According to PBEsol, monoclinic Sc2AlNbO7 [Cm] (remark: doubtful) has a m_e* of 2.29 mₑ.
At the PBEsol level, Fe2PdPt5 [I4/mmm] (remark: not the ground state) shows a net magnetization of 1.1 μ_B/atom.
According to LDA, the (110) surface plane of orthorhombic MgZn2O3 [C2221] (film 12.9 angstroms in thickness) has a computed electronic band gap of 1.3 eV. As measured, MgZn2O3 (alloy, P63mc) has a band gap of 3.99 eV (film, optical transmission).
At the r²SCAN+rVV10 level, the (11-20) surface plane of trigonal MgHgBeS3 [P3m1] (film 7.7 angstroms in thickness) shows a computed minimum direct band gap of 2.292 eV.
According to MEAM (force field), the (100) surface plane of orthorhombic Pt2Al [Pnma] (film 10.8 angstroms in thickness) has a γ_surf of 1.9 J/m^2.
At the PBEsol level, the (110) surface plane of tetragonal Pt4Pd4Zn [I4/mmm] (film 17.4 angstroms in thickness) shows a D(E) averaged from about 0.2 eV below to about 0.2 eV above E_F of 1.227 states/eV per atom.
According to PET-OMAD-S (machine-learned potential), trigonal Ba2Rh [P-3m1] has a lowest zone-center optical phonon frequency (negative if imaginary) of 60.01 cm^-1.
According to HSE06, a (11-20) film of BaTiF6 (about 7 Å thick) has a computed electronic band gap of 7.0 eV.
At the PET-MAD-S 1.6 (machine-learned potential) level, eta-Ti3N2 shows a Hill shear modulus of 104.3 GPa, a Young's modulus (Voigt–Reuss–Hill average) of 265.8 GPa, a second-order elastic constant C11 of 376.5 GPa, a second-order elastic constant C12 of 94.22 GPa, a second-order elastic constant C13 of 114.8 GPa and a second-order elastic constant C33 of 362.6 GPa.
According to PBEsol+DMFT, an isolated sheet of CuC4N2H4Cl2 has a maximum long-time d-shell magnetic moment in the paramagnetic phase of 0.744 μB and a largest unscreened (instantaneous) d-shell local moment of 0.881 μB.
At the r2SCAN level, substitutional N on the O site (site 2 of 5) in monoclinic TaTi5O12 [C2/m] (on 1 of 24 sublattice sites) shows an a-axis lattice constant of 8.847 Å, a cell parameter along the b axis of 6.574 Å, a lattice constant c of 7.189 Å, an average distance from the dopant site to its 3 nearest neighbors of 1.918 Å and a per-atom volume change ΔV/V_0 of 0.099 %.
According to SevenNet-l3i5 (machine-learned potential), tetragonal ScPd7Ge2 [I4/mmm] has a formation energy of -0.6 eV per atom.
According to HISS, the (101) surface plane of tetragonal Fe8N [I4/mmm] (film 12.4 angstroms in thickness) has a largest local magnetic moment (spin contribution) of 3.183 μB.
According to r2SCAN, substitutional Cr on the Ca site in cubic CaF2 (on 1 of 8 sublattice sites) has a cell spin magnetic moment of 4 μB and a largest local magnetic moment (spin contribution) of 3.444 μB.
At the LDA level, substitutional Bi on the Hf site in a sheet of HfZr2S6 (on 1 of 4 sublattice sites) shows a work function of 6.8 eV.
According to HSE06, the (010) surface plane of orthorhombic MgNiSi [Pnma] (film 7.9 angstroms in thickness) (remark: doubtful: it includes the strain energy of another functional's geometry) has a γ_surf of 1.5 J/m^2.